First-principles data

Cu3Au-type PtNi3
functional: PW91
volume per atom: 12.2 A^3/atom

Ni3Si (Fm-3m)
functional: GGA-PBE
volume per atom: 10.9 A^3/atom

Al3PAs2 (P3m1), +1% biaxial strain in the (0001) plane
functional: GGA-PBEsol
volume per atom: 22.4 A^3/atom

ordered NiGe0.5Si0.5 (P21/m)
functional: MACE-MPA-0 (machine-learned potential)
volume per atom: 12.9 A^3/atom

GdIr2P2 (P3221)
functional: PBE+U
volume per atom: 18.3 A^3/atom

CSnO4 (R-3m), at 8 GPa
functional: GGA-PBE
volume per atom: 15.9 A^3/atom

γ-GeTe (Pnma)
functional: DFT-LDA
remark: doubtful
volume per atom: 24.9 A^3/atom
observed: GeTe (Fm-3m): volume 27.27 Å³/atom (diffraction)

ScMo2Cr (P2/m), -2% biaxial strain in the (100) plane
functional: MACE-MPA-0 (machine-learned potential)
volume per atom: 15.4 A^3/atom

CdZnSiO4 (Pmma)
functional: MACE-MPA-0+D3(BJ) (machine-learned potential)
volume per atom: 11.2 A^3/atom

Al5InN6 (P4/mmm)
functional: GGA-PBEsol
volume per atom: 9.2 A^3/atom

VAlN2H (P-6m2), +1% biaxial strain in the (0001) plane
functional: GGA-PBEsol
volume per atom: 9.0 A^3/atom

ordered Sn0.5Ge0.5S (Cm)
functional: DFT-LDA
volume per atom: 20.9 A^3/atom